Simulation summary

Formula	Symmetry	System	measured	Theory	Remark	Result
tetragonal zircon bismuth orthovanadate	-	biaxially strained by +0.75% in the (001) plane	unstrained BiVO4 (I41/amd): highest zone-centre phonon 858 cm⁻¹ (Raman)	r2SCAN meta-GGA	without LO-TO splitting	highest phonon wavenumber at q = 0 (without LO–TO splitting) 870 cm⁻¹
ZnCs2GeCl6	Fm-3m	-	-	PBEsol+D3(BJ)	-	electron effective mass m* 0.30 m0
AlBN2	Pm	+2% uniaxial strain along [100], other dimensions held	-	HSE06 hybrid DFT	-	calculated direct band gap 4.258 eV
VNbCSn	P-6m2	-	-	r²SCAN+SOC	-	ΔHf -0.45 eV per atom
CdPd7	Fm-3m	-	-	MACE-MPA-0 (machine-learned potential)	-	atomic volume 16.0 Å^3/atom
InTl2Sc3Se6	C2/m	-	-	GGA-PBEsol	-	atomic volume 24.7 Å^3/atom
Si3C	Pmn21	biaxially strained by -0.5% in the (100) plane	-	MS-B86bl	-	density of states within about 0.2 eV of the Fermi energy 0.059 states/eV per atom; strain-induced change in total energy 0.843 meV per atom; average in-plane stress (σxx + σyy)/2 (tensile > 0) -1.758 GPa
trigonal barium silicide	-	biaxially strained by +1.5% in the (10-10) plane	-	GGA-PBEsol	-	density of states within about 0.2 eV of the Fermi energy 0.364 states/eV per atom; average vF 5.811 10⁵ m/s; strain-induced change in total energy 3.497 meV per atom; average in-plane stress (σxx + σyy)/2 (tensile > 0) 1.365 GPa